GGA-PBEsol run on Sc4IrCo2 (No. 166) finished: lowest zone-centre optic mode frequency (negative when imaginary) = 120.5 cm^-1
BEEF-vdW run on ZrSc2Pt3Zn3 (No. 38) finished: E_f = -0.8 eV atom⁻¹
r2SCAN+D3(BJ) run on Nb4C2SiGe (No. 187) finished: average volume per atom = 14 Å³ per atom
HSE run on CaCu4In (No. 216), neutral Ca-on-In antisite (Ca_In), 24-atom supercell, referenced to the pure elements (remark: doubtful: it includes the strain energy of another functional's geometry) finished: formation energy E_f = 1.3 eV
SevenNet-l3i5 (machine-learned potential) run on Pt3ZnPbSb (No. 38) finished: G_VRH = 22.06 GPa, Hill Young's modulus EH = 61.29 GPa, highest Γ-point phonon frequency of the simulation cell = 188.2 cm^-1, mixing energy relative to Pt3ZnSb2 and Pt3ZnPb2 in the Cmcm structure = 17.97 meV/atom, Poisson's ratio (Hill) = 0.389, longitudinal sound velocity vl (polycrystalline) = 3.042 km s⁻¹
r²SCAN run on Ca2Fe2Ge2N (C2/m) finished: DOS within ~0.2 eV of EF = 0.449 states/eV per atom
r2SCAN+rVV10 run on Cs2Cu2SSe (Amm2), neutral Cu-on-S antisite, 36-atom cell finished: total magnetization of the cell = 1 μ_B, largest atomic spin magnetic moment = 0.115 μ_B
DFT-LDA run on HgGaSbTe (No. 160) (remark: doubtful: it includes the strain energy of another functional's geometry) finished: E_f = -0.1 eV atom⁻¹
HSE run on MoInO4 (No. 65), (010) face, thickness t = 13.6 Å finished: largest atomic spin magnetic moment = 0.631 μ_B
GGA-PBEsol run on BaAlGe (No. 187) finished: cell parameter a = 4.347 Å, c lattice constant = 5.079 Å [lab value: a = 4.351, c = 5.14 Å (experimental lattice constant quoted from Evans et al.)]
GGA-PBEsol run on CaCdPH (No. 186) finished: lowest zone-centre optic mode frequency (negative when imaginary) = 69.13 cm^-1
r²SCAN run on KH3Cu2P2O8F2 (No. 12), neutral P vacancy (V_P), supercell size: 36 atoms finished: average nearest-neighbor outward relaxation at the defect site = 0.061 Å, maximum host-atom displacement = 0.713 Å